With r2SCAN, we obtain for Ti8C5 [R-3m] a formation energy of -0.8 eV per atom.

With r2SCAN, we obtain for Nb5GaSn2 [I4/mcm] a formation energy of -0.3 eV per atom.

With r2SCAN, we obtain for CdBeS2 [I-42d] a formation energy of -1.0 eV per atom.

With r2SCAN, we obtain for Hf2N [P42/mnm] a formation energy of -1.3 eV per atom.

Calculations on LaSi [Cmcm] with r2SCAN yield a formation energy of -0.8 eV per atom. As measured, LaSi (Pnma) has a formation enthalpy of -130 kJ/mol (298 K).

Calculations on 1T-NbTe2 (spin-paired calculation) with r2SCAN+rVV10 yield a formation energy of -0.5 eV per atom.

With r2SCAN, we obtain for C49-TiSi2 a formation energy of -0.5 eV per atom. When TiSi2 (Fddd) is measured, the formation enthalpy is -160 kJ/mol (mass spectrometry).

With r2SCAN, we obtain for Y5Zr3N8 [R-3m] a formation energy of -2.0 eV per atom.

Calculations on AuIn3O6 [P-1] with r2SCAN yield a formation energy of -1.4 eV per atom.

Calculations on chalcopyrite ZnSiAs2 with r2SCAN+rVV10 yield a formation energy of -0.3 eV per atom. In the lab, ZnSiAs2 (I-42d) shows a formation enthalpy of -92.9 kJ/mol.

Calculations on RhIr [R-3m] with r2SCAN yield a formation energy of 0.0 eV per atom.

Calculations on Ge8Te7Se [R3m] with r2SCAN+rVV10 yield a formation energy of -0.1 eV per atom.

Calculations on Zn2SiO4 [Pbca] with r2SCAN yield a formation energy of -2.2 eV per atom. Experimentally, Zn2SiO4 (R-3) has a formation enthalpy of -1636.7 kJ/mol (298 K).

With r2SCAN, we obtain for Li2HfF6 [P-31m] a formation energy of -3.7 eV per atom.

Calculations on Ni3Te2 [P21/m] with r2SCAN+rVV10 yield a formation energy of -0.2 eV per atom.

With r2SCAN, we obtain for Hf5N2 [C2/c] a formation energy of -1.2 eV per atom.

Calculations on MoPt2-type VPt2 with r2SCAN yield a formation energy of -0.6 eV per atom. As measured, it has a formation enthalpy of -0.3856 eV/atom (direct synthesis calorimetry at 1473 K).

With r2SCAN+rVV10, we obtain for Zn2GaO2N [Cmc21] a formation energy of -1.3 eV per atom.

Calculations on K2Cd3F8 [R-3m] with r2SCAN yield a formation energy of -2.6 eV per atom.

Calculations on La8Bi5Te [I-4] with r2SCAN yield a formation energy of -1.2 eV per atom.

With r2SCAN, we obtain for Co3InSn2 [P6/mmm] a formation energy of 0.0 eV per atom.

Calculations on K2HfO3 [Pnma] with PBEsol yield a formation energy of -2.5 eV per atom.

Calculations on ZrCuSi2 [P4/nmm] with r2SCAN yield a formation energy of -0.5 eV per atom.

With r2SCAN, we obtain for CuBe2GaS4 [I-42m] a formation energy of -0.9 eV per atom.